1. rock-salt NbC: GGA-PBEsol cell parameter a 4.450 Å, calculated density 7.909 g/cm3, mean nearest-neighbour distance 2.225 Å, d_min(C–first shell) 2.225 Å, longest C–X distance (X = first-shell neighbor) 2.225 Å; vs experimental value: a = 4.458 Å (fcc), density = 7.79 g/cm³ (NaCl type, X-ray density)
2. Nb3MoN4 (space group P-6m2, #187): SevenNet-0 (machine-learned potential) c44 96.11 GPa, Poisson's ratio from the Hill-averaged bulk and shear moduli 0.388, polycrystalline longitudinal elastic wave velocity vl 6.663 km s⁻¹, vt (polycrystal) 2.846 km s⁻¹, elastic-constant Debye temperature TD 433.1 K
3. TaNbMo2 (space group P2/m, #10): GGA-PBEsol B0 238 GPa
4. AlB2-type ZrB2 (space group P6/mmm, #191), -1.6% biaxial strain in the (11-20) plane: r²SCAN (remark: without LO-TO splitting) ω_max(Γ) 823 1/cm
5. Mg4PbSi (space group P4/mmm, #123): PET-OMAD-S (machine-learned potential) atomic volume 23.6 Å³ per atom
6. w-BN: WC harmonic mean of the directional hole effective masses 0.694 mₑ
7. delafossite LaCuO2: r2SCAN+D3(BJ) (remark: doubtful) harmonic mean of the directional hole effective masses 2.011 mₑ
8. InGaN2 (space group R-3m, #166), -1% biaxial strain in the (0001) plane: GFN1-xTB (tight binding) strain energy 1.597 meV/atom, half-trace of the in-plane stress tensor (compression negative) -2.073 GPa
9. OsSi (space group P213, #198), on the lattice of CoSi: GGA-PBE (remark: without LO-TO splitting) ω_max(Γ) 590 1/cm
10. cubic BAs (space group F-43m, #216), at 12 GPa: GGA-PBE Poisson's ratio from the Hill-averaged bulk and shear moduli 0.191, polycrystalline longitudinal elastic wave velocity vl 8.146 km s⁻¹, vt (polycrystal) 5.033 km s⁻¹, elastic-constant Debye temperature TD 704.2 K; vs experimental value: BAs (cubic, F-43m) at ambient pressure: Poisson's ratio = 0.22; BAs (zincblende, F-43m) at ambient pressure: Debye temperature = 800 K
11. ScAl3N4 (space group Cm, #8): GGA-PBEsol calculated density 3.330 g/cm3, mean nearest-neighbour distance 1.912 Å, cell parameter a 11.54 Å, lattice constant b 3.209 Å, c lattice constant 5.604 Å, β (conventional cell) 119.0 °
12. L12 Zr3Al, at 4 GPa: PET-MAD-S 1.6 (machine-learned potential) atomic volume 20.3 Å³ per atom; vs experimental value: Zr3Al (Pm-3m) at ambient pressure: volume = 21.18 Å³/atom (diffraction)
13. Ca2Pb (space group Fm-3m, #225): GGA-PBEsol Poisson's ratio from the Hill-averaged bulk and shear moduli 0.230, polycrystalline longitudinal elastic wave velocity vl 3.598 km s⁻¹, vt (polycrystal) 2.130 km s⁻¹, elastic-constant Debye temperature TD 213.6 K
14. NaTl-type NaIn, +2.4% biaxial strain in the (001) plane, other dimensions held: GGA-PBEsol softest optical mode frequency at q = 0 (negative if unstable) 88.95 1/cm, 300 K lattice-scattering resistivity in the basal plane 30.59 μΩ cm, phonon-induced electrical resistivity in the c direction at room temperature 33.71 μΩ cm, dimensionless electron–phonon coupling λel-ph 0.381, mean free path le of conduction electrons at room temperature 9.558 nm
15. TiAgAl2 (space group P-6m2, #187): PET-OMat-S (machine-learned potential) atomic volume 16.6 Å³ per atom
16. ScZn (space group Fd-3m): PET-MAD-S 1.6 (machine-learned potential) atomic volume 17.9 Å³ per atom; vs experimental value: ScZn (Pm-3m): volume = 18.80 Å³/atom (diffraction)
17. rock-salt PbS: GGA-PBEsol Poisson's ratio from the Hill-averaged bulk and shear moduli 0.268, polycrystalline longitudinal elastic wave velocity vl 3.678 km s⁻¹, vt (polycrystal) 2.072 km s⁻¹, elastic-constant Debye temperature TD 232.5 K; vs experimental value: Poisson's ratio = 0.276 (isotropic average of measured elastic constants), longitudinal speed of sound = 3.75 km/s (298 K), transverse speed of sound = 2.049 km/s (295 K, Voigt-Reuss-Hill average of measured elastic constants), Debye temperature = 229 K (rock salt, 300 K)
18. Au (space group Fm-3m): BLYP atomic volume 19.8 Å³ per atom; vs experimental value: volume = 16.96 Å³/atom (diffraction)
19. Al3P2As (space group I-4m2, #119): PET-OMat-S (machine-learned potential) (remark: without LO-TO splitting) ω_max(Γ) 432 1/cm
20. TiNbCP (space group P4/mmm): AM05 enthalpy of formation -0.59 eV per atom
21. Sn3PbTe4 (space group Pm-3m): PET-OMAD-S (machine-learned potential) Voigt–Reuss–Hill shear modulus 21.30 GPa, polycrystalline Young's modulus (Hill) 54.69 GPa, highest zone-center phonon frequency of the computed cell 85.81 1/cm, alloy formation enthalpy from the Fm-3m parent compounds PbTe and SnTe 4.108 meV/atom, Poisson's ratio from the Hill-averaged bulk and shear moduli 0.284, polycrystalline longitudinal elastic wave velocity vl 3.165 km s⁻¹
22. 2H-CuGaO2 (space group P63/mmc, #194): HSE calculated band gap 2.46 eV; vs experimental value: CuGaO2 (delafossite): optical gap = 3.6 eV (direct absorption edge)
23. bcc Ag: SCC-DFTB (tight binding) atomic volume 19.3 Å³ per atom; vs experimental value: Ag (Fm-3m): volume = 17.06 Å³/atom (diffraction)
24. lithium niobite (LiNbO2), -1.5% biaxial strain in the (0001) plane: GW (G₀W₀@PBE) calculated minimum direct band gap 2.581 eV
25. SiC (space group P3m1), +1.5% biaxial strain in the (0001) plane: GGA-PBEsol calculated band gap 0.62 eV; vs experimental value: unstrained SiC (4H, P63mc): band gap = 3.26 eV (indirect)
26. NaLiBr2 (space group P4/mmm, #123): PW91 (remark: doubtful: it includes the strain energy of another functional's geometry) alloy formation enthalpy from the Fm-3m parent compounds NaBr and LiBr 29.81 meV/atom
27. defect chalcopyrite CdAl2Se4 (space group I-4, #82): GGA-PBEsol Voigt–Reuss–Hill shear modulus 20.12 GPa, polycrystalline Young's modulus (Hill) 51.01 GPa, c11 53.65 GPa, c12 23.56 GPa, c13 30.91 GPa
28. B2AsBi (space group P-4m2): rSCAN calculated minimum direct band gap 0.859 eV
29. δ-TiH2 (space group Fm-3m, #225): r2SCAN+rVV10 calculated band gap 0.00 eV; vs experimental value: band gap = 0 eV (metallic, no gap)
30. NaIn2 (space group P63/mmc, #194): PW91 mean density of states in a window of roughly ±0.2 eV centred on EF 0.323 states/eV per atom
31. CaCd2P2 (space group P-3m1, #164), +2.4% biaxial strain in the (0001) plane: rSCAN calculated minimum direct band gap 0.971 eV; vs experimental value: unstrained CaCd2P2 (P-3m1): band gap = 1.58 eV (powder, photoluminescence)
32. TaWMoP3 (space group P3m1, #156): SevenNet-0 (machine-learned potential) Voigt–Reuss–Hill shear modulus 62.92 GPa, polycrystalline Young's modulus (Hill) 172.4 GPa, c11 248.4 GPa, c12 165.6 GPa, c13 222.8 GPa, c33 413.8 GPa